Simulation summary

PBEsol+D3(BJ) predicts that a (100) slab of rutile germanium dioxide (11.1 Å thick) (remark: doubtful: it includes the strain energy of another functional's geometry) has a surface energy of 1.5 J/m².
DFT (PBE) predicts that the neutral Ir vacancy (V_Ir) (site 2 of 2) in WRuIr2O8 in Pmmm, no. 47 (24-atom supercell) has a mean outward shift of the defect site's first shell of neighbours of 0.190 Å and a largest shift of a host atom of 0.224 Å.
revTPSS gives a (001) slab of Ag4WO4 in I4/mmm, no. 139 (9.7 Å thick) (remark: doubtful: it includes the strain energy of another functional's geometry) a surface energy of 0.3 J/m².
DFT (PBEsol) gives a (10-10) slab of wurtzite gallium antimonide (7.5 Å thick) an ionization potential of 4.6 eV. Measurements on GaSb (F-43m) find an ionisation energy of 4.76 eV.
DFT (PBE) predicts that a (100) slab of CoCrSi2 in P21, no. 4 (9.1 Å thick) has a calculated band gap of 0.0 eV.
DFT (PBEsol) gives a (11-20) slab of Y3Si2I in P-3m1, no. 164 (4.1 Å thick) a surface energy of 1.1 J/m².
DFT (PBE) gives a neutral As-on-Sb antisite in CuPt-ordered In2AsSb in R3m (28-atom cell) a calculated gap between filled and empty levels of 0.000 eV.
DFT (PBE) predicts that the (10-10) surface of W2Mo in P-3m1 (11.6 Å film) has a density of states within about 0.2 eV of the Fermi level of 0.663 states/eV per atom.
optB88-vdW predicts that the (110) surface of RuGe in Pm-3m (12.7 Å film) has a calculated band gap of 0.0 eV. Measurements on bulk RuGe (B20 cubic, P213) find a band gap of 0.15 eV (ceramic, electrical resistivity).
DFT (PBE) predicts that a (110) slab of NaAlAsI in Fmmm, no. 69 (5.9 Å thick) has an ionization potential of 4.4 eV.
AM05 predicts that a Hf-for-Ti substitution (Hf_Ti) in G-phase Ti6Ni16Ge7 (1 out of 6) (remark: doubtful: it includes the strain energy of another functional's geometry) has a substitution energy of -0.5 eV.
HSE06@PBE predicts that a sheet of Al8Te2Se3S3 in Cm (1 layer) (remark: doubtful) has an ionization potential of 5.6 eV.
HSE03 predicts that ZrOSe in P4/nmm, no. 129 has a calculated widest gap near the Fermi level of 1.205 eV and a calculated gap between filled and empty levels of 1.205 eV.
r²SCAN+rVV10 gives ordered InP0.2As0.8 in I-4, no. 82 (remark: doubtful: it includes the strain energy of another functional's geometry) an energy of formation of -0.4 eV per atom.
revPBE predicts that a (010) slab of VSi in Amm2, no. 38 (9.0 Å thick) (remark: doubtful: it includes the strain energy of another functional's geometry) has a surface energy of 2.0 J/m².
DFT (PBEsol) gives GeSi2N4 in I-42d a lattice constant a of 6.544 Å and a lattice constant c of 6.634 Å.
DFT (PBEsol) predicts that a (001) slab of RuCo4 in C2/m, no. 12 (15.8 Å thick) has a work function of 4.4 eV.
PET-OMAD-S (machine-learned potential) gives Ti2CuAl in Pmmm, no. 47 a bulk modulus of 114 GPa.
DFT (LDA) predicts that a (100) slab of β-gallium oxide in C2/m, no. 12 (17.9 Å thick) has an electron affinity of 5.2 eV. Experimentally, the (100) surface of Ga2O3 (C2/m) has an electron affinity of 4 eV (single crystal, (100) face, photoemission spectroscopy).
DFT (PBE) predicts that the (10-10) surface of WN in P63mc (7.5 Å film) has a work function of 4.3 eV. Experimentally, WN (phase not stated) has a work function of 5 eV (capacitor top electrode material).
r²SCAN+D3(BJ) predicts that a (11-20) slab of AgInSn in P3m1, no. 156 (3.5 Å thick) has a work function of 4.5 eV.
PET-MAD-S 1.6 (machine-learned potential) predicts that ordered ZnSn0.5Ge0.5N2 in Pc, no. 7 has a shear modulus (Hill average) of 83.91 GPa, a Young's modulus (Hill average) of 214.5 GPa, a highest zone-centre vibration of the computed cell of 720.2 cm⁻¹, a Poisson's ratio (Hill average) of 0.278, a longitudinal speed of sound in a polycrystal of 6.564 km/s and a transverse speed of sound in a polycrystal of 3.638 km/s.
PBE+D3(BJ) gives ordered LiAl0.5Ga0.5I4 in I-42m, no. 121 an energy of formation of -0.9 eV per atom.
rev-vdW-DF2 gives In3GaSe4 in P3m1 (remark: doubtful: the gap is so narrow that the bands may be inverted) a mean electron mass of 0.06 electron masses.